Simulation summary

crystal; symmetry; case; expt.; method; result
Cu2WS4; -; sheet, +2% uniaxial strain in its plane, at right angles to a shortest lattice vector; -; DFT-PBEsol; VBM depth below vacuum 5.7 eV
MnKF₃; P4/mmm, #123; -; MnKF3 (Pnma): ordered moment 4.8 μB (for Mn, give or take 0.2, at 10 K, by neutron diffraction, on a powder); DFT-PBEsol; highest spin moment of any atom 4.114 μ_B
InSc₃BN₅; R3m, #160; -; -; revTPSS; electron band mass 0.47 m_e
PtTe₂; P3̄m1, #164; -; -; DFT-PBE; lowest ω_opt(Γ) (< 0 if imaginary) 102.0 1/cm